{"compound": "ordered MgS0.8Se0.2", "space_group": "I4/mmm, no. 139", "method": "r2SCAN", "mean atomic volume [Å³ per atom]": 18.1}
{"compound": "CuPt-ordered GaSb0.5As0.5", "space_group": "R3m, no. 160", "system": "1/1 superlattice", "method": "AM05", "mean atomic volume [Å³ per atom]": 25.8}
{"compound": "SrAl4", "space_group": "I4/mmm", "method": "r2SCAN", "mean atomic volume [Å³ per atom]": 21.9}
{"compound": "α-Ga2O3", "space_group": "R-3c", "system": "+2% biaxial strain in the (10-10) plane", "method": "PET-OMAD-S (machine-learned potential)", "mean atomic volume [Å³ per atom]": 10.0, "expt.": "unstrained Ga2O3 (C2/m): volume 10.44 Å³/atom (273 K, diffraction)"}
{"compound": "scheelite O4SrW", "space_group": "I41/a, no. 88", "system": "uniaxial [110] strain of -1.5%", "method": "MACE-MPA-0 (machine-learned potential)", "mean atomic volume [Å³ per atom]": 15.4}
{"compound": "ordered K0.5Rb1.5GeAs2", "space_group": "Cm, no. 8", "method": "HSE06", "mean atomic volume [Å³ per atom]": 33.4}
{"compound": "Ag2AuSrY2", "space_group": "I4mm, no. 107", "method": "HISS", "mean atomic volume [Å³ per atom]": 25.7}
{"compound": "L21 AlHfRh2", "method": "OFR2", "mean atomic volume [Å³ per atom]": 15.1}
{"compound": "BeTe", "space_group": "P42/mnm", "method": "MS-B86bl", "mean atomic volume [Å³ per atom]": 24.1}
{"compound": "In3VZr2", "space_group": "R-3m, no. 166", "method": "r2SCAN", "mean atomic volume [Å³ per atom]": 21.0}
{"compound": "Cu2ZnSiS4", "space_group": "Pc", "system": "-0.75% biaxial strain in the (001) plane", "method": "r²SCAN+D4", "mean atomic volume [Å³ per atom]": 17.6, "expt.": "unstrained Cu2ZnSiS4 (Pmn21): volume 18.26 Å³/atom (296 K, diffraction)"}
{"compound": "Hg3Zn2Te5", "space_group": "I-4m2", "system": "+2.4% uniaxial strain along [001]", "method": "r²SCAN+D3(BJ)", "mean atomic volume [Å³ per atom]": 32.1}
{"compound": "AlAsNa3P", "space_group": "C2/m, no. 12", "method": "PBEsol", "mean atomic volume [Å³ per atom]": 23.1}
{"compound": "ordered In0.75Ga0.25Sb0.25As0.75", "space_group": "Amm2, no. 38", "method": "HSE06", "mean atomic volume [Å³ per atom]": 28.6}
{"compound": "Br3CsPb", "space_group": "R-3c, no. 167", "system": "+3% (0001) biaxial strain", "method": "LDA", "mean atomic volume [Å³ per atom]": 37.7, "expt.": "unstrained Br3CsPb (Pnma): volume 39.83 Å³/atom (diffraction)"}
{"compound": "GeHf2", "space_group": "I4/mcm, no. 140", "method": "PET-OMat-S (machine-learned potential)", "mean atomic volume [Å³ per atom]": 19.4}
{"compound": "2H-Si", "system": "uniaxial [0001] strain of +1%", "method": "PBEsol", "mean atomic volume [Å³ per atom]": 20.2, "expt.": "unstrained Si (Fd-3m): volume 20.02 Å³/atom (diffraction)"}
{"compound": "GeMgSe4Zn", "space_group": "I-4, no. 82", "method": "PBEsol", "mean atomic volume [Å³ per atom]": 25.4}
{"compound": "VZn3", "space_group": "P63/mmc", "method": "AM05", "mean atomic volume [Å³ per atom]": 13.3, "expt.": "VZn3 (Pm-3m): volume 14.24 Å³/atom (diffraction)"}
{"compound": "N4NbTa2V", "space_group": "P4mm, no. 99", "method": "MACE-MPA-0 (machine-learned potential)", "remark": "not the ground state", "mean atomic volume [Å³ per atom]": 10.4}
{"compound": "Cu2MgS2SiTe2", "space_group": "Fmm2, no. 42", "method": "HSE06", "mean atomic volume [Å³ per atom]": 23.0}
{"compound": "TaW4", "space_group": "R-3m, no. 166", "system": "-1% (11-20) biaxial strain", "method": "OFR2", "mean atomic volume [Å³ per atom]": 15.9}
{"compound": "Ga4Te3Se3", "space_group": "P1", "system": "at 8 GPa", "method": "r2SCAN", "mean atomic volume [Å³ per atom]": 24.3}
{"compound": "Sr2OIBr", "space_group": "Ima2", "system": "-0.75% biaxial strain in the (100) plane", "method": "HSE06", "mean atomic volume [Å³ per atom]": 30.4}